{"compound": "CuGa₂LiO₄", "space_group": "P3̄m1", "system": "(011̄3) face", "method": "r2SCAN meta-GGA", "γ_surf [J/m²]": 1.1}
{"compound": "ordered KTa₀.₇₅Nb₀.₂₅O₃", "space_group": "Amm2", "method": "r2SCAN meta-GGA", "formation energy [eV per atom]": -2.9}
{"compound": "KO₅TeV", "space_group": "P2₁/c", "method": "r²SCAN+rVV10", "mean atomic volume [Å^3/atom]": 15, "measured": "volume 15.41 Å³/atom (293 K, diffraction)"}
{"compound": "BaSrRhTaO6", "space_group": "F-43m", "system": "(111) surface", "method": "r2SCAN meta-GGA", "γ_surf [J/m²]": 1.7}
{"compound": "InNb", "space_group": "P4/nmm", "method": "r²SCAN+rVV10", "mean atomic volume [Å^3/atom]": 20}
{"compound": "B₂Ba₂CaN₄", "space_group": "R3̄m", "system": "gap: HSE06, wavelength: 589, thickness: 500", "method": "r²SCAN with independent particles and HSE06's gap", "polarization anisotropy of the absorption onset [eV]": 0.03, "α(589 nm) [per μm]": 0.00, "photovoltaic efficiency limit for an absorber thickness of 500 nm [%]": 0.5, "ε∞ (IPA)": 4.19, "Abbe number": 20.1}
{"compound": "Ni₆TaTi", "space_group": "I4/mmm", "system": "nonmagnetic calculation", "method": "r2SCAN meta-GGA", "formation energy [eV per atom]": -0.4}
{"compound": "FeIr₅La₄", "space_group": "Pmna", "method": "r2SCAN meta-GGA", "volumetric mass density [g/cm3]": 11.99, "energy relative to the most stable decomposition products [meV/atom]": 63, "cohesive energy [eV per atom]": 6.25, "density of states at the Fermi level [per eV per atom]": 0.78}
{"compound": "Ti3W3C5N", "space_group": "P63mc", "system": "(10-10) surface", "method": "r2SCAN meta-GGA", "r2SCAN energy change on adsorption of N₂ without dissociation [eV]": -1.64}
{"compound": "Fe₂Pd₅Tc", "space_group": "I4/mmm", "method": "r2SCAN meta-GGA", "formation energy [eV per atom]": 0.0}
{"compound": "BaCa₂O₇Ru₂", "space_group": "Cmc2₁", "method": "r2SCAN meta-GGA", "G-modulus [GPa]": 67, "Young's modulus [GPa]": 177}
{"compound": "KLiO", "space_group": "P4/nmm", "method": "r2SCAN meta-GGA", "volumetric mass density [g/cm3]": 2.65, "energy relative to the most stable decomposition products [meV/atom]": 18, "cohesive energy [eV per atom]": 3.31}